Simulation summary

We ran WC on the (11-20) surface of K4BeP2 (R-3m) (13.8 Å film) (remark: doubtful: it includes the strain energy of another functional's geometry) and found that its E_surf is 0.42 J m⁻².

When BaPt3As (Cmcm) is calculated with MACE-MPA-0 (machine-learned potential), the lowest zone-center optical phonon frequency (negative if imaginary) is 45.92 1/cm.

When a neutral Se vacancy (site 2 of 5) in Hf4S2Se5Te (Pm) (48-atom cell, from the pure elements) is calculated with rVV10 (remark: doubtful), the E_form is 3.29 eV.

When the (0001) surface of Pd3Cu (P6_3/mmc) (8.9 Å thick layer) is calculated with DFT (r2SCAN), the calculated E_g is 0.00 eV.

We ran DFT (PBEsol) on Sr2Rh3Sb4 (Fmmm) and found that its lowest zone-center optical phonon frequency (negative if imaginary) is 32.46 1/cm.

When hcp Er is calculated with BEEF-vdW, the cell volume per atom is 36.0 Å³/atom. As measured, it has a volume of 30.64 Å³/atom (diffraction).

When a neutral missing iron atom in FeCo3 (I4/mmm) (Co-rich environment, 32 atoms per supercell) is calculated with BEEF-vdW (remark: doubtful: it includes the strain energy of another functional's geometry), the E_form is 1.78 eV.

When a neutral missing niobium atom (site 1 of 3) in Nb7Ru (I4/mmm) (Nb-rich environment, 32 atoms per supercell) is calculated with DFT (r2SCAN), the E_form is 2.38 eV.

We ran DFT (r2SCAN) on a silicon substitutional on arsenic (site 1 of 3) in In3Ga2AlAs6 (P1) (sublattice concentration 1/18) and found that its a-axis lattice constant is 5.853 Å, its lattice constant b is 7.232 Å, its unit-cell parameter c is 8.340 Å, its mean dopant–neighbour distance over the 4 closest atoms is 2.482 Å and its ΔV/V (per-atom volumes) is -0.157 %.

We ran DFT (r2SCAN) on the (110) surface of V2Pt3Zn (P4/mmm) (7.7 Å thick layer) and found that its calculated E_g is 0.00 eV.

When HfZrS4 (C2/m) is calculated with r2SCAN+rVV10, the calculated E_g is 1.20 eV.

When the (110) surface of B2 ScPt (Pm-3m) (11.5 Å thick layer) is calculated with hybrid DFT (HSE06), the electronic DOS in a window of about ±0.2 eV centered on the Fermi energy is 0.436 states/eV per atom.

We ran PBEsol+D3(BJ) on Ag3ScAl2O6 (C2/m) and found that its calculated E_g is 1.72 eV.

When the (100) surface of Cu3Sn (I4/mmm) (9.6 Å film) is calculated with hybrid DFT (HSE06) (remark: doubtful: it includes the strain energy of another functional's geometry), the E_surf is 1.02 J m⁻².

We ran DFT (PBEsol) on the (100) surface of YFeCrSi2 (I-4m2) (7.7 Å thick layer) and found that its magnetic moment is 0.67 μB per atom.

We ran DFT (PBEsol) on HgAl2Te4 (I-4) and found that its calculated largest spacing between adjacent energy levels near the Fermi level is 1.041 eV and its calculated occupied-unoccupied gap is 1.041 eV.

When Mo3CAs (Cmcm) is calculated with DFT (r2SCAN), the cell volume per atom is 13.6 Å³/atom.

When a neutral missing phosphorus atom (site 2 of 2) in Al4NP2As (Pmm2) (32-site supercell, all Δμ = 0 relative to the elemental phases) is calculated with DFT (PBEsol), the E_form is 3.20 eV.

When a silicon substitutional on arsenic in Cs2Sr2PAs (P4mm) (x_Si = 25%) is calculated with TPSS (remark: doubtful: differences from other cells or methods may come from unequal k-meshes, smearings or other settings), the maximum site-projected spin moment is 0.181 μ_B.

When a tungsten substitutional on titanium in Hf2Nb2TiC5 (R3m) (sublattice concentration 1/4) is calculated with vdW-DF2, the electronic DOS in a window of about ±0.4 eV centered on the Fermi energy is 0.302 states/eV per atom.

When a boron substitutional on carbon in SnSi3CGe3 (Pmm2) (sublattice concentration 1/4) is calculated with PET-MAD-S 1.6 (machine-learned potential), the energy of substitution is -1.14 eV.

We ran PET-OMAD-S (machine-learned potential) on Ga4AlSb5 (I-4m2) and found that its enthalpy of formation is -0.12 eV per atom.

When Tl2ZrBr6 (R-3) is calculated with r2SCAN+rVV10, the effective mass of electrons is 1.54 m_0.

When CdHg5Se6 (P31m) is calculated with Stillinger-Weber (force field), the arithmetic mean of the Voigt and Reuss shear moduli is 20.61 GPa, the Hill-averaged Young's modulus is 54.60 GPa, the mixing energy relative to CdSe and HgSe in the P63mc structure is 0.032 meV/atom, the ν (Hill average) is 0.325, the longitudinal sound speed in the polycrystalline material is 3.184 km/s and the shear sound speed (polycrystalline) is 1.622 km/s.

We ran DFT (r2SCAN) on ZrBi (P4/nmm) and found that its cell volume per atom is 25.9 Å³/atom. Experiment gives ZrBi (Cmcm) a volume of 24.80 Å³/atom (293 K, diffraction).

We ran DFT (r2SCAN) on the (100) surface of BeZn3Se4 (I-42m) (5.5 Å thick layer) and found that its E_surf is 1.15 J m⁻².

When Mn2Al3Si2 (Cm) is calculated with PBEsol+DMFT, the long-time d-shell moment in the paramagnet (maximum over sites) is 0.327 μ_B, the largest instantaneous d-electron local moment is 1.843 μ_B and the m*/m_band is 1.329.

When the (11-20) surface of CdGa4Sb4S (R3m) (8.6 Å film) is calculated with hybrid DFT (HSE06), the avg. NN distance r_NN is 2.559 Å, the slab thickness between the outermost nuclei is 7.172 Å and the shortest nearest-neighbor distance is 2.236 Å.

When a gallium substitutional on titanium (site 1 of 2) in TiGeO4 (Pmmm) (sublattice concentration 1/8) is calculated with rev-vdW-DF2, the energy of substitution is 5.61 eV.

We ran DFT (PBEsol) on Cd3S2O (Cc) and found that its enthalpy of formation is -0.74 eV per atom.

When Cd2Sn4Zn2O7N (P1) (pair in the far arrangement) is calculated with rev-vdW-DF2+U, the calculated occupied-unoccupied gap is 0.041 eV.

We ran DFT (r2SCAN) on the (11-20) surface of CsInBiH (P3m1) (9.5 Å film) and found that its CBM depth below vacuum is 2.52 eV.